GGA-PBE run on CuPt-ordered GaP0.5As0.5 in R3m, rhombohedral, (11-20) face, 9.7 Å thick finished: VBM depth below vacuum = 5.10 eV
r²SCAN run on MgCd2Zn2Te5 in Imm2, (010) surface, 6.7 Å film finished: VBM depth below vacuum = 5.36 eV
GGA-PBEsol run on AgCuCl2 in P3m1, trigonal, (11-20) face, 7.9 Å thick finished: VBM depth below vacuum = 5.51 eV
HSE06@PBE run on SnSi5 in Imm2, orthorhombic, (010) face, slab thickness 17.8 Å, H-passivated finished: VBM depth below vacuum = 4.60 eV
r²SCAN run on ordered Cd0.5Zn0.5Se0.5Te0.5 in R3m, rhombohedral, (11-20) face, 6.4 Å thick finished: VBM depth below vacuum = 5.68 eV
GGA-PBE run on ordered Cd0.5Mg0.5Te in P3m1, trigonal, (11-20) face, 11.4 Å thick finished: VBM depth below vacuum = 5.58 eV
GGA-PBE run on Si3C2Ge in Imm2, (100) surface, 8.0 Å film finished: VBM depth below vacuum = 5.08 eV
r2SCAN+rVV10 run on MgPbO2 in P4mm, sheet, 4 layers (remark: doubtful) finished: VBM depth below vacuum = 4.38 eV
r2SCAN+rVV10 run on ScSbSeTe2 in R3m, rhombohedral, sheet, layer number N = 1 (remark: doubtful) finished: VBM depth below vacuum = 4.53 eV
RPBE run on Cd2HgS2Se in P3m1, (11-20) surface, 6.4 Å film finished: VBM depth below vacuum = 5.47 eV
DFT-LDA run on orthorhombic GeS in Pnma, sheet, 2 layers finished: VBM depth below vacuum = 5.30 eV [measured: GeS (orthorhombic layered, Pnma): ionisation energy = 5.74 eV (XPS)]
AM05 run on K2SnTe3 in Cmce, orthorhombic, (001) face, 4.4 Å thick finished: VBM depth below vacuum = 5.17 eV